Calculated properties

| compound | symmetry | system | functional | remark | result | lab value |
|---|---|---|---|---|---|---|
| InAs–In0.25Al0.4375Ga0.3125As0.3125Sb0.6875 heterointerface, strained to InAs (001) | - | - | HSE06 + spin-orbit coupling | - | CBO (second layer relative to the first layer) 0.997 eV; calculated band gap of the second layer 0.996 eV | - |
| Tl2MgPaSe4 | P2/m | - | r2SCAN+rVV10 | - | d_NN(Mg–Se) 2.80 angstrom; d_NN(Pa–Se) 2.83 angstrom; d_NN(Tl–Se) 3.26 angstrom | - |
| CaRh2RuO6 | R3 | - | HSE06 | - | calculated electronic band gap 1.44 eV | - |
| BaCaMnSe3 | Cmcm | - | r2SCAN + spin-orbit coupling | - | orbital moment μ_L of Mn for spins parallel to [1 0.11 0] 0.019 Bohr magnetons; orbital moment μ_L of Mn for spins parallel to [1 −0.82 0] 0.017 Bohr magnetons | - |
| Cu2ZnSnS4 | I-42m | - | r²SCAN | - | hole-polaron mass m_pol 0.74 m0 | - |
| V2IrPd | P4/mmm | - | r2SCAN + spin-orbit coupling | - | magnetic anisotropy constant K 1.46 MJ/m³; magnetic anisotropy energy (MAE) 0.25 meV per magnetic atom | - |
| Sb(0001) on Sr2TiO4(001) (K2NiF4 structure) | - | - | r2SCAN+rVV10 | - | film–substrate separation 3.20 angstrom | - |
| Ni3Pt4Si | I4/mmm | - | r²SCAN | - | platinum electric field gradient (V_zz) -11.3 ×10²¹ V/m²; η_Q(Pt) 0.77 | - |
| Co2Pt9Zn | P4/mmm | - | r2SCAN + spin-orbit coupling | - | magnetic anisotropy constant K -0.71 MJ/m³; magnetic anisotropy energy (MAE) -0.39 meV per magnetic atom | - |
| Al(001) on KBr(001) (rock salt structure) | - | - | r2SCAN+rVV10 | - | film–substrate separation 3.22 angstrom | - |
| Cs2Zn3S4 | Ibam | mobile holes (h⁺) | HSE06 + spin-orbit coupling | - | max. power factor/τ (T = 600 K) 25 ×10¹⁰ W/(m K² s); max. power factor/τ (T = 900 K) 35 ×10¹⁰ W/(m K² s) | - |
| yttrium gallium garnet (Y3Ga5O12) | - | Mg substitutional on Ga, 16a site (0, 0, 0), most favorable growth conditions for the defect | r2SCAN with HSE06 band edges | further charges may be stable | formation energy with the Fermi level at midgap 0.12 eV | - |
| MgSnP2 | I-42d | - | r²SCAN | - | hole-polaron mass m_pol 0.61 m0 | - |
| orthorhombic silver indium sulfide | - | - | r²SCAN | - | hole-polaron mass m_pol 1.1 m0 | - |
| Cu2CdSiS4 | Pmn21 | on the r2SCAN structure | G0W0 from PBE | - | calculated E_g^dir 2.30 eV | optical gap 2.52 eV (at an unstated temperature, by diffuse reflectance spectroscopy) |
| VTe2 | P63/mmc | - | r2SCAN+rVV10 | - | unscreened plasma frequency 2.29 eV; square root of the mean-square Fermi velocity 3.43 ×10⁵ m/s; ρλ 38.8 ×10⁻¹⁶ Ω m²; plasma frequency along the direction where it is lowest 1.68 eV; maximum plasma energy ħω_p 2.54 eV; electrical resistivity times electron mean free path (ρ·λ) for transport along the best axis 30.4 ×10⁻¹⁶ Ω m² | - |
| SrAg2MnS4 | I-42m | - | r2SCAN + spin-orbit coupling | - | orbital moment μ_L of Mn for spins parallel to the c axis -0.010 Bohr magnetons; m_L(Mn) with spins along the a direction 0.006 Bohr magnetons | - |
| Y2Co7 | R-3m | - | r²SCAN | - | yttrium 4d density of states at the Fermi energy per eV per yttrium atom 0.42; cobalt 3d density of states at the Fermi energy per eV per cobalt atom 0.68 | - |
| Ru4Al3B2 | P4/mmm | mobile holes (h⁺) | HSE06 + spin-orbit coupling | - | Seebeck coefficient (1e+21 cm⁻³ doping, 300 K) 1 uV/K | - |
| Sr4As2O | I4/mmm | Gd substitutional on Sr, direct coordinates 0 0.5 0, Wyckoff symbol 4c | r2SCAN+rVV10 with HSE06 band edges | further charges may be stable; 4f levels left out | (+/0) thermodynamic transition level above the valence band edge 1.82 eV; (+/0) thermodynamic transition level below the conduction band edge 0.01 eV | - |
| P31c Si3N4(10-10) on P3121 GeO2(10-10) | - | - | r2SCAN+rVV10 with HSE06 band edges | - | VBO (film relative to the substrate) 1.98 eV; CBO (film relative to the substrate) 2.69 eV | - |
| TaGe2 | P6222 | - | r²SCAN | - | root mean square atomic displacement (Ta, ∥ c, 298 K) 0.054 angstrom; rms thermal displacement of Ta atoms normal to the c axis at 298 K 0.056 angstrom; root mean square atomic displacement (Ge, ∥ c, 298 K) 0.061 angstrom; rms thermal displacement of Ge atoms normal to the c axis at 298 K 0.068 angstrom | - |
| PaOBr | P2/m | - | r2SCAN+rVV10 | - | Pa 6d orbital occupancy per atom 1.8; barycentre of the filled part of the Pa 6d band referenced to the valence band edge E_v -4.99 eV; Pa 5f orbital occupancy per atom 1.8; barycentre of the filled part of the Pa 5f band referenced to the valence band edge E_v -1.43 eV; O 2p orbital occupancy per atom 4.5; barycentre of the filled part of the O 2p band referenced to the valence band edge E_v -6.52 eV | - |
| alpha-quartz germanium dioxide | P3121 | oxygen divacancy | r²SCAN | v_O–v_O(+4) may not be converged | metastable (4+/3+) thermodynamic transition level above the valence band edge 1.85 eV | - |
| beta-barium hydroxide | - | mobile holes (h⁺) | HSE06 + spin-orbit coupling | - | max. power factor/τ (T = 600 K) 6.2 ×10¹⁰ W/(m K² s); max. power factor/τ (T = 900 K) 6.9 ×10¹⁰ W/(m K² s) | - |
| β-FeP4 | C2/c | - | r²SCAN | - | conduction-band polaron mass 0.97 m0 | - |
| PtAuF6 | C2/c | - | r²SCAN | - | gold electric field gradient (V_zz) 31.9 ×10²¹ V/m²; η_Q(Au) 0.57; magnitude of the Au quadrupole coupling constant 421 MHz; position of the highest-frequency peak in the gold NQR spectrum 222 MHz | - |
| TiP-type HfAs | P63/mmc | holes | r2SCAN + spin-orbit coupling | The undoped crystal's own electrons and holes change the coefficient by 10 μV/K or more up to 10²¹ per cm³ at 300 K, up to 10²¹ at 600 K and up to 10²¹ at 900 K, and the second set's often at heavier doping and lower temperature too. Those values, of which some even have their sign reversed, hang on the overlap, and on giving electrons and holes the same relaxation time. r2SCAN can close a real gap. HSE06 gives these bands no gap | Seebeck coefficient (1e+21 cm⁻³ doping, 900 K) -4 uV/K | - |
| C15 PrPt2 | - | conduction electrons | HSE06 | - | Seebeck coefficient (1e+18 cm⁻³ doping, 900 K) 24 uV/K; Seebeck coefficient (1e+19 cm⁻³ doping, 900 K) 24 uV/K; Seebeck coefficient (1e+20 cm⁻³ doping, 900 K) 23 uV/K; Seebeck coefficient (1e+21 cm⁻³ doping, 900 K) 17 uV/K | - |
| BaYAuS3 | Cmcm | - | r²SCAN | - | η_Q(Ba) 0.16 | - |
| Ba2Mg2Sb3 | C2/m | - | HSE06 + spin-orbit coupling | - | intrinsic Seebeck coefficient along the least conductive principal axis at 300 K 14 uV/K | - |
| Mo3Cr | Fm-3m | - | r²SCAN | - | mean spins by Hirshfeld partitioning (Cr) 1.17 μB | - |